Simulation summary

With CHGNet 0.3.0 (machine-learned potential), we obtain for Ta2CoO6 (space group C2/m, No. 12) ((001) biaxial strain, ε = -1.6%) an E_strained − E_unstrained of 4.042 meV per atom and an average of the two in-plane principal stresses (tension taken as positive) of -3.147 GPa.
Calculations on ordered W0.5Mo0.5Se2 (space group P-6m2, No. 187) with GLLB-SC yield a direction-averaged hole mass m_h (harmonic mean) of 0.951 m_e.
Calculations on ordered Sn0.8Ge0.2S0.6Te0.4 (space group Cm, No. 8) (+3% uniaxial deformation along [010]) with PBEsol yield an atomic volume of 25.8 A^3/atom.
With PBE, we obtain for ordered Hg0.5Zn0.5S0.5Se0.5 (space group R3m, No. 160) ((0001) biaxial strain, ε = +1%) an a of 4.147 angstrom, a lattice parameter c of 20.48 angstrom, a calculated density of 6.156 g/cm³, an average nearest-neighbor distance of 2.495 angstrom, a min. Se–1NN distance of 2.469 angstrom and a maximum distance from Se to its first-shell neighbors of 2.658 angstrom.
Calculations on ordered AuGa1.5Al1.5 (space group P-4m2, No. 115) with PBEsol yield a ΔH_f of -0.09 eV per atom.
Calculations on CuAl3 (space group C2/m) (+1.2% uniaxial strain along [100]) with PBEsol yield an a of 9.089 angstrom, a cell length b of 2.788 angstrom, a lattice parameter c of 4.760 angstrom, a calculated density of 4.061 g/cm³, an average nearest-neighbor distance of 2.659 angstrom and a min. Cu–1NN distance of 2.643 angstrom.
Calculations on AgZr2 (space group I4/mmm) with PBE yield an electronic density of states near the Fermi level (within about 0.2 eV) of 0.629 states/eV per atom.
With LDA, we obtain for MnPd (space group P4/mmm, No. 123) (keeping the NiMn lattice) a total magnetic moment per atom of 2.04 μB/atom.
With PBEsol, we obtain for Sr2GaTaO6 (space group I4/m) (remark: without LO-TO splitting) an ω_max(Γ) of 836 cm-1.
With PBEsol, we obtain for ordered Al0.75In0.25N (space group Cm, No. 8) (+1.5% uniaxial deformation along [010]) an atomic volume of 11.7 A^3/atom.
Calculations on Chevrel phase InMo6S8 with RPBE yield an electronic density of states near the Fermi level (within about 0.4 eV) of 0.509 states/eV per atom.
With r2SCAN, we obtain for an atomically thin sheet of ordered Hf0.5Zr0.5NBr (uniaxially strained in-plane by +3%, normal to a shortest lattice vector) a direction-averaged hole mass m_h (harmonic mean) of 1.341 m_e.
Calculations on NbSi3C2Ge2 (space group P3m1, No. 156) with rev-vdW-DF2 yield a ΔH_f of 0.18 eV per atom.
Calculations on ordered Zr0.5Ti0.5N (space group P2/m, No. 10) (+2.4% uniaxial deformation along [001]) with PBEsol yield an atomic volume of 10.7 A^3/atom.
Calculations on Co2IrSi6 (space group P-3m1, No. 164) (under 5 GPa pressure) with PBE yield an electronic density of states near the Fermi level (within about 0.2 eV) of 0.326 states/eV per atom.
With PBEsol, we obtain for AlGaO3 (space group R3c, No. 161) (+0.8% uniaxial deformation along [0001]) an a of 4.882 angstrom, a lattice parameter c of 13.31 angstrom, a calculated density of 5.248 g/cm³, an average nearest-neighbor distance of 1.887 angstrom, a min. Al–1NN distance of 1.880 angstrom and a maximum distance from Al to its first-shell neighbors of 1.973 angstrom.
Calculations on LaSc2SbO6 (space group R32) with PBEsol (remark: doubtful: it includes the strain energy of another functional's geometry) yield a ΔH_f of -2.88 eV per atom.
Calculations on ZrSiC2 (space group P6_3mc, No. 186) with PBEsol yield an atomic volume of 13.1 A^3/atom.
With PET-OMAD-S (machine-learned potential), we obtain for ordered In0.8Ga0.2As (space group I-4m2, No. 119) (remark: without LO-TO splitting) an ω_max(Γ) of 238 cm-1. Experiment gives In0.8Ga0.2As (alloy, F-43m) a highest zone-centre phonon of 250 cm⁻¹ (far-infrared reflectivity).
With MACE-MPA-0+D3(BJ) (machine-learned potential), we obtain for TiSc2BaO6 (space group Imm2, No. 44) (remark: without LO-TO splitting) an ω_max(Γ) of 713 cm-1.
With r2SCAN, we obtain for ordered AlP0.5As0.5 (space group R3m, No. 160) (-3% biaxial strain parallel to (0001), zero out-of-plane strain) a computed E_g (direct) of 2.458 eV.
With PBE, we obtain for fluorite-type CoSi2 (space group Fm-3m) (+1.5% biaxial strain in the (001) plane) an atomic volume of 13.0 A^3/atom. Experiment gives unstrained CoSi2 (Fm-3m) a volume of 12.87 Å³/atom (diffraction).
Calculations on Cu (space group Fd-3m, No. 227) with PET-MAD-S 1.6 (machine-learned potential) yield an atomic volume of 12.1 A^3/atom. Measurements on Cu (Fm-3m) find a volume of 11.83 Å³/atom (diffraction).
With revPBE, we obtain for an atomically thin sheet of PtSe2 (strained +4.8% along both in-plane axes) an E_strained − E_unstrained of 47.77 meV per atom and an average in-plane stress σ_2D (+ tensile, − compressive) of 3.499 N/m.